First-principles data

1. molybdenum telluride (Mo3Te4) in R-3, rhombohedral, +0.8% (11-20) biaxial strain: hybrid DFT (HSE06) volume 26 Å³ per atom; vs expt.: unstrained Mo3Te4 (R-3): volume = 24.94 Å³/atom (293 K, diffraction)
2. C12H14N4O6Zn in P-1, triclinic, under an applied pressure of 2 GPa: SG4 theoretical band gap 2.2 eV
3. ZnHgSSe in P3m1, trigonal, -3% (10-10) biaxial strain: vdW-DF-C09 electron effective mass 0.06 electron masses
4. CsMg4SbAs2 in P4/mmm, tetragonal: MACE-MPA-0+D3(BJ) (machine-learned potential) bulk modulus 27 GPa
5. La-Pt-Ni-Pd compound La2Pt8NiPd in P63/mmc, hexagonal: hybrid DFT (HSE06) (remark: doubtful: it includes the strain energy of another functional's geometry) energy relative to the P-6m2 order -0.062 meV/atom
6. Ag-Pd compound Ag5Pd3 in Amm2, orthorhombic: DFT (PBEsol) density of states within about 0.2 eV of the Fermi level 0.421 states/eV per atom
7. Pd-Ag-Au-In compound PdAg3Au3In5 in P3m1, trigonal: DFT (PBEsol) formation energy -0.1 eV per atom
8. Mg-Ta-Sc compound Mg2Ta2Sc in I4/mmm, tetragonal: MS2 formation energy 0.2 eV per atom
9. TaNb2WSe8 in Pmm2: r2SCAN+D3(BJ) lattice constant a 3.416 Å, lattice constant b 12.92 Å, lattice constant c 5.927 Å, density 7.505 g/cm³, mean distance to the nearest neighbour 2.562 Å
10. Ti-Ir-Co compound TiIrCo4 in F-43m, cubic, uniaxial strain ε = +2.4% along [001]: PET-OMat-S (machine-learned potential) volume 12 Å³ per atom
11. yttrium nickel aluminum germanide (Y2Ni3AlGe4) in P-4m2, tetragonal: r2SCAN+rVV10 formation energy -0.7 eV per atom
12. Cu-Ag-Ni compound Cu5AgNi2 in I4/mmm, tetragonal: EAM (force field) volume 12 Å³ per atom
13. Ge5Si4C in Imm2, orthorhombic, +0.5% (001) biaxial strain: DFT (r2SCAN) longest distance from Ge to its first shell of neighbours 2.403 Å, strain normal to the (001) plane -0.365 %
14. Mn2IrCo2PdAl2 in Imma: DFT (PBEsol) density of states within about 0.4 eV of the Fermi level 0.451 states/eV per atom, spin polarisation near the Fermi level 40.92 %, largest spin moment on one atom 3.240 μB
15. CaMnO2 in P4/mmm: DFT (LDA) (remark: not the ground state) magnetic moment 0.8 μB per atom
16. BaZnPb2 in I4/mmm: hybrid DFT (HSE06) density of states within about 0.2 eV of the Fermi level 0.439 states/eV per atom
17. MoReS2Te2 in Cm, monoclinic, strained +1.2% in shear between [001] and [010]: r2SCAN+D3(BJ) mean distance to the nearest neighbour 2.488 Å, shortest distance from Mo to its first shell of neighbours 2.407 Å, longest distance from Mo to its first shell of neighbours 2.747 Å
18. rubidium erbium vanadium oxide (Rb3ErV2O8) in P-3m1, trigonal, +1.2% (11-20) biaxial strain: DFT (PBEsol) (remark: not the ground state) lattice constant a 5.998 Å, lattice constant c 7.886 Å, density 4.453 g/cm³, mean distance to the nearest neighbour 1.996 Å, shortest distance from Er to its first shell of neighbours 2.231 Å, longest distance from Er to its first shell of neighbours 2.247 Å
19. KAgPtF6 in P312, +1% biaxial strain in the (0001) plane: DFT (r2SCAN) onset of strong absorption (10 per μm) 2.477 eV, reflectance at 589 nm 7.874 %, refractive index at 589 nm 1.780, extinction coefficient at 589 nm 0.000, refractive index at 193 nm 1.487, extinction coefficient at 193 nm 0.617
20. Pb3CdSnTe5 in R3m, +1.6% biaxial strain in the (0001) plane: DFT (PBEsol) volume 32 Å³ per atom
21. C5H4N2O3S2 in P-1, triclinic, under an applied pressure of 0.5 GPa: r2SCAN+D3(BJ) density 2.018 g/cm³, mean distance to the nearest neighbour 1.232 Å, shortest distance from S to its first shell of neighbours 1.732 Å, longest distance from S to its first shell of neighbours 1.757 Å, change in volume -2.599 %
22. Cu2CdGeS2Se2 in C2, monoclinic: HSE12 theoretical band gap 1.7 eV
23. Mn-In compound MnIn12 in Im-3, cubic, under an applied pressure of 2 GPa: DFT (PBEsol) reflectance at 589 nm 82.82 %, refractive index at 589 nm 1.984, extinction coefficient at 589 nm 6.108, refractive index at 193 nm 0.202, extinction coefficient at 193 nm 1.936
24. Tl2Rb2TeSe in C2/c: DFT (PBEsol) density 5.367 g/cm³, mean distance to the nearest neighbour 3.318 Å, lattice constant a 11.16 Å, lattice constant b 15.38 Å, lattice constant c 7.938 Å, β of the conventional cell 134.4 °
25. C16H28N2O2Hg in C2, monoclinic: DFT (LDA) (remark: doubtful: it includes the strain energy of another functional's geometry) formation energy -0.2 eV per atom
26. Nb-Pt-Cu compound NbPtCu4 in F-43m, cubic, +3.6% (001) biaxial strain: DFT (r2SCAN) density of states within about 0.2 eV of the Fermi level 0.580 states/eV per atom, mean in-plane stress, positive in tension 10.45 GPa
27. cubic double perovskite strontium aluminum tantalate, +0.5% (110) biaxial strain: hybrid DFT (HSE06) theoretical band gap 4.7 eV
28. W2B in I4/mcm, -0.75% uniaxial strain along [001]: DFT (r2SCAN) density of states within about 0.2 eV of the Fermi level 0.542 states/eV per atom, energy relative to the unstrained cell 0.949 meV/atom, uniaxial stress, positive in tension -3.126 GPa
29. Sc-Cu-Ga compound Sc2CuGa3 in P3m1, trigonal: hybrid DFT (HSE06) volume 17 Å³ per atom
30. yttrium aluminum silicide (Y2Al3Si2) in C2/m, monoclinic, -2.4% (100) biaxial strain: DFT (r2SCAN) density of states within about 0.2 eV of the Fermi level 0.279 states/eV per atom, energy relative to the unstrained cell 15.67 meV/atom, mean in-plane stress, positive in tension -5.604 GPa
31. Pd-Pb compound Pd2Pb in P63/mmc, hexagonal, +2% (0001) biaxial strain: EAM (force field) energy relative to the unstrained cell 8.742 meV/atom, mean in-plane stress, positive in tension 3.440 GPa
32. gold tin bismuth antimonide (Au6Sn2Bi3Sb) in Amm2, orthorhombic: DFT (r2SCAN) lattice constant a 5.791 Å, lattice constant b 5.786 Å, lattice constant c 17.50 Å, density 12.28 g/cm³, mean distance to the nearest neighbour 2.854 Å, shortest distance from Bi to its first shell of neighbours 2.865 Å